First-principles data

C1b MnNiSb; BEEF-vdW; enthalpy of formation: -0.23 eV/atom
NaCl-type strontium monotelluride, based on the r²SCAN-rVV10 crystal structure; DD-r2SCANH with spin-orbit coupling; theoretical smallest direct gap: 3.60 eV [experiment: smallest direct gap = 3.6 eV (optical spectroscopy)]
orthorhombic BaY2ZnO5 (Pnma); revPBE+D3; total (electronic + ionic) dielectric constant: 21.2 [experiment: static permittivity = 15.4 (ceramic, microwave frequency)]
triclinic AgBiP2S6 (P-1); BLYP (remark: it relaxed far from the starting structure); volume: 48.9 Å³/atom [experiment: volume = 21.67 Å³/atom (293 K, diffraction)]
cubic gallium(III) antimonide; BEEF-vdW; volume: 30.8 Å³/atom
rocksalt cobaltous oxide (Fm-3m); vdW-DF2; m_spin(Co): 2.39 Bohr magnetons [experiment: ordered moment = 3.8 μB (rock salt, for Co)]
monoclinic tin niobate (C2/c), at the r2SCAN geometry; HSE06 hybrid DFT; theoretical bandgap energy: 2.50 eV [experiment: optical gap = 2.33 eV (roughly, with about 2.45 eV in most powders from a flux, at an unstated temperature, by diffuse reflectance)]
diamond (carbon); BLYP; bulk modulus: 407 GPa [experiment: bulk modulus = 460 GPa (diamond)]
hexagonal Hg3AsS4Br (P6_3mc), at the r2SCAN geometry; HISS; theoretical smallest direct gap: 3.01 eV
CaC2-type lutetium dicarbide; HSE06 hybrid DFT; enthalpy of formation: -0.17 eV/atom [experiment: formation enthalpy = -117 kJ/mol, or -0.404 eV/atom (298 K)]
monoclinic Mg7Si4O14(OH)2 (C2); B3LYP; theoretical bandgap energy: 6.73 eV
Heusler Ni2NbSn; r2SCAN+rVV10; volume: 14.4 Å³/atom [experiment: volume = 14.58 Å³/atom (diffraction)]
orthorhombic aluminium oxide hydroxide (Pmn2_1); SCAN; shear modulus (isotropic average): 153 GPa; polycrystalline Young's modulus E: 358 GPa; effective isotropic Poisson ratio: 0.172; elastic modulus C11: 447 GPa; elastic modulus C12: 77.4 GPa; elastic modulus C13: 106 GPa [experiment: shear modulus = 145.2 GPa (single crystal, Brillouin scattering)]
Cs2AgBiCl6 double perovskite (Fm-3m); revPBE+D3; unit-cell parameter a: 10.871 angstrom [experiment: a = 10.775 Å (powder X-ray diffraction at room temperature)]
1T-zirconium disulphide; DFT (PBE); theoretical bandgap energy: 1.12 eV [experiment: band gap = 1.82 eV]
Y5Si3 (P63/mcm); RPBE; enthalpy of formation: -0.71 eV/atom
zircon-type LuVO4 (I41/amd); HSE06 hybrid DFT; enthalpy of formation: -3.10 eV/atom
tetragonal dodecacalcium hepta-aluminate (I-4); DFT (PBEsol) (remark: without LO-TO splitting); highest phonon wavenumber at q = 0 (without LO–TO splitting): 910 cm^-1
permingeatite (Cu3SbSe4); rVV10; elastic modulus C33: 73.1 GPa; elastic modulus C44: 25.0 GPa; elastic modulus C66: 22.8 GPa
KBO2 (R-3c); SCAN; theoretical bandgap energy: 4.78 eV
BaFe2Se3 (Pnma); HSE06+D3 (remark: in its own antiferromagnetic order); net spin moment: 0.00 μB/atom
tetragonal trilead tetraoxide (P4_2/mbc); HSE06 hybrid DFT; theoretical bandgap energy: 2.17 eV [experiment: band gap = 2.1 eV (n-type)]
body-centered cubic elemental potassium; DFT (PBEsol); volume: 70.8 Å³/atom [experiment: volume = 75.62 Å³/atom (diffraction)]
fluorapatite (pentacalcium fluoride triphosphate); DFT (PBE); shear modulus (isotropic average): 37.7 GPa; polycrystalline Young's modulus E: 97.8 GPa; effective isotropic Poisson ratio: 0.297; elastic modulus C11: 126 GPa; elastic modulus C12: 36.6 GPa; elastic modulus C13: 62.4 GPa [experiment: shear modulus = 46.4 GPa (apatite, powder, natural mineral, isotropic compact, extrapolated from high pressure to full density, ultrasonic wave propagation), Young's modulus = 120 GPa (fluorapatite, mineral, ultrasonic), Poisson's ratio = 0.27 (fluorapatite, isotropic polycrystal average), C11 = 150.5 GPa (fluoroapatite, single crystal), C12 = 44.5 GPa (fluorapatite, single crystal, 298 K), C13 = 57.5 GPa (fluorapatite, single crystal, 298 K)]